First-principles data

When Ca2RhIrGe2 in Ibam is calculated with r²SCAN, the states at the Fermi level per eV per atom of its element (Ca 3d) is 0.49, the states at the Fermi level per eV per atom of its element (Rh 4d) is 0.31, the states at the Fermi level per eV per atom of its element (Ir 5d) is 0.36, the states at the Fermi level per eV per atom of its element (Ge 4s) is 0.039 and the states at the Fermi level per eV per atom of its element (Ge 4p) is 0.34.
We ran r²SCAN on MoNi2B4 in Immm and found that its electrons per atom (filled shells, Mo 4d) is 5.1, its band centre from the Fermi level (filled shells, Mo 4d) is -4.64 eV, its electrons per atom (filled shells, Ni 3d) is 8.7, its band centre from the Fermi level (filled shells, Ni 3d) is -2.91 eV, its electrons per atom (filled shells, B 2p) is 2.6 and its band centre from the Fermi level (filled shells, B 2p) is -6.20 eV.
When Ca2Cu4Sn3Ge in P-4m2 is calculated with r²SCAN, the electrons per atom (filled shells, Ge 4s) is 1.6, the band centre from the Fermi level (filled shells, Ge 4s) is -8.27 eV, the electrons per atom (filled shells, Ge 4p) is 3.2 and the band centre from the Fermi level (filled shells, Ge 4p) is -3.15 eV.
When Y2Mn3Si5 in Cm is calculated with r²SCAN, the states at the Fermi level is 0.43 per eV per atom.
When ZrMnAl in Amm2 is calculated with r²SCAN, the elastic constant (C44) is 87.9 GPa, the elastic constant (C55) is 78.5 GPa and the elastic constant (C66) is 77.2 GPa.
When KWO(P2O7) in P21/c is calculated with r²SCAN+U, the volume is 14.4 Å³ per atom. In the lab, KWO(P2O7) (P21/c) shows a volume of 14.34 Å³/atom (293 K, diffraction).
When LaYPt4In2 in P-6m2 is calculated with r²SCAN, the reflectance (450 nm) is 43 %, the reflectance (550 nm) is 46 %, the reflectance (633 nm) is 54 % and the reflectance (650 nm) is 56 %.
When LiGaHfCl6 in P-31c is calculated with r²SCAN+rVV10, the energy above hull is 37 meV/atom, the cohesive energy is 4.00 eV/atom, the density is 3.39 g/cm³ and the formation energy with spin-orbit coupling is -1.864 eV/atom.
We ran r²SCAN+U on BiCdFeO4 in Cmcm and found that its mean electron mass is 1.90 electron masses.
We ran r²SCAN on TmCd3 in Cmcm and found that its states at the Fermi level is 0.40 per eV per atom.
We ran r²SCAN on VNiAu in I4mm and found that its net moment is 0.00 μB per atom.
When CaCoRhP2 in I-4m2 is calculated with r²SCAN, the nearest neighbours (Co–P) is 2.32 Å, the nearest neighbours (Rh–P) is 2.32 Å and the nearest neighbours (Ca–P) is 3.04 Å.
We ran r²SCAN on Y3AsSe2 in P-3m1 (remark: metallic, and in good metals electrons carry most of the heat) and found that its bulk over shear modulus is 1.71, its longitudinal sound speed is 5.06 km/s, its transverse sound speed is 2.90 km/s, its mean sound speed is 3.22 km/s, its Debye temperature is 332 K and its minimum lattice thermal conductivity is 0.72 W/(m K).
We ran r²SCAN on V2FeCoIr2Al2 in P-4m2 and found that its unscreened plasma energy of free electrons is 2.89 eV, its lowest plasmon is 20.10 eV, its sunlight absorbed by an opaque piece is 46 %, its daylight through a 10 nm film is 19 %, its width of hyperbolic range is 0.00 eV and its mean interband ε2 from 800 to 2500 nm is 31.
We ran r²SCAN+U+rVV10 on RbHgFe2Cl8 in C2/m and found that its energy above hull is 114 meV/atom, its density is 3.38 g/cm³ and its formation energy with spin-orbit coupling is -1.128 eV/atom.
When Zr2TiAgN in P4/mmm is calculated with r²SCAN, the quadrupole coupling size (Ti) is 54.5 MHz, the highest NQR line (Ti) is 11.7 MHz, the field gradient Vzz (Ag) is -2.61 ×10²¹ V/m², the field gradient's asymmetry (Ag) is 0.32, the field gradient Vzz (N) is -0.97 ×10²¹ V/m² and the field gradient's asymmetry (N) is 0.08.
We ran r²SCAN on Ti2Ta4W3 in P-3m1 and found that its sizes of spin moments (with spin-orbit coupling, Ti) is 0.58 μB.
We ran r²SCAN on FeNi12Ga3 in P4/mmm and found that its electrons per atom (filled shells, Ga 4p) is 2.5 and its band centre from the Fermi level (filled shells, Ga 4p) is -4.37 eV.
When Sc4RuAl in F-43m is calculated with r²SCAN, the interband ε2 (0.5 eV) is 88, the interband ε2 (0.75 eV) is 56, the interband ε2 (1 eV) is 46, the interband ε2 (1.25 eV) is 40, the interband ε2 (1.5 eV) is 23 and the interband ε2 (2 eV) is 24.
We ran r²SCAN+U+rVV10 on CoC2O4·2H2O in C2/c and found that its mean spins with what they induce (Co) is 3 μB.
When ScTi2Zn6 in P6/mmm is calculated with r²SCAN, the net moment is 0.00 μB per atom.
When Nb4MoRh5 in Pmmm is calculated with r²SCAN, the bulk modulus is 245 GPa.
When Bi3O4F in C2/c is calculated with r²SCAN, the energy above hull is 31 meV/atom, the cohesive energy is 3.89 eV/atom, the density is 8.38 g/cm³ and the formation energy with spin-orbit coupling is -1.337 eV/atom.
When Ti4Ta2Nb in P-1 is calculated with r²SCAN, the states at the Fermi level per eV per atom of its element (Ti 3d) is 1.34, the states at the Fermi level per eV per atom of its element (Ta 5d) is 0.99 and the states at the Fermi level per eV per atom of its element (Nb 4d) is 1.02.
We ran r²SCAN+rVV10 on Gd3CI3 in P21/m and found that its hole mass (along b) is 0.23 m_e, its hole mass (at 3° from a) is 4.4 m_e and its hole mass (at 3° from the normal to the ab plane) is 7.5 m_e.
We ran r²SCAN on Y8RuCu2 in C2/m (remark: metallic, and in good metals electrons carry most of the heat) and found that its bulk over shear modulus is 2.44, its longitudinal sound speed is 4.02 km/s, its transverse sound speed is 2.07 km/s, its mean sound speed is 2.32 km/s, its Debye temperature is 234 K and its minimum lattice thermal conductivity is 0.52 W/(m K).
We ran r²SCAN on Y3Pd12Sb in P4/mmm and found that its unscreened plasma energy of free electrons is 3.09 eV, its least unscreened plasma energy over polarisations is 2.64 eV, its lowest plasmon is 9.56 eV, its sunlight absorbed by an opaque piece is 47 %, its daylight through a 10 nm film is 21 % and its width of hyperbolic range is 0.00 eV.
We ran r²SCAN+rVV10 on CsUPo2 in P63/mmc and found that its other spins edge below the valence band top is 1.29 eV and its other spins edge above the conduction band bottom is 0.42 eV.
We ran r²SCAN+rVV10 on Cs2PtTeSe in Imm2 and found that its energy above hull is 15 meV/atom, its cohesive energy is 3.60 eV/atom, its density is 6.42 g/cm³ and its formation energy with spin-orbit coupling is -1.001 eV/atom.
We ran r²SCAN on Ca6AgGa in I4/mmm (remark: metallic, and in good metals electrons carry most of the heat) and found that its bulk over shear modulus is 1.60, its longitudinal sound speed is 4.21 km/s, its transverse sound speed is 2.46 km/s, its mean sound speed is 2.73 km/s, its Debye temperature is 252 K and its minimum lattice thermal conductivity is 0.49 W/(m K).
When CsKTiSeS2 in C2/m is calculated with r²SCAN+rVV10, the hole mass (at 2° from the normal to the bc plane) is 1.3 m_e, the hole mass (along b) is 6.0 m_e and the hole mass (at 2° from c) is 6.4 m_e.
We ran r²SCAN+rVV10 shifted to the HSE06 gap on C12H8CuMo3N4O11 in P-1 and found that its onset of direct absorption at 1 per μm is 4.02 eV, its calculated onset above band gap is 0.28 eV, its onset of direct absorption at 10 per μm is 5.38 eV, its direct absorption at 589 nm is 0.00 per μm and its efficiency of an ideal solar cell 0.5 μm thick by direct absorption is 0.0 %.